antiperovskite AlCSc3 [#221]
functional: LAK
average volume per atom: 18.6 Å³ per atom

Ca [Im-3m]
functional: MACE-MPA-0 (machine-learned potential)
average volume per atom: 41.8 Å³ per atom
expt.: Ca (Fm-3m): volume = 43.34 Å³/atom (diffraction)

CrB-type CaSi [Cmcm], +1.6% biaxial strain in the (001) plane
functional: PET-OMAD-S (machine-learned potential)
average volume per atom: 23.6 Å³ per atom
expt.: unstrained CaSi (Cmcm): volume = 24.22 Å³/atom (diffraction)

TiRuNiAl [P4mm]
functional: MACE-MPA-0 (machine-learned potential)
average volume per atom: 13.5 Å³ per atom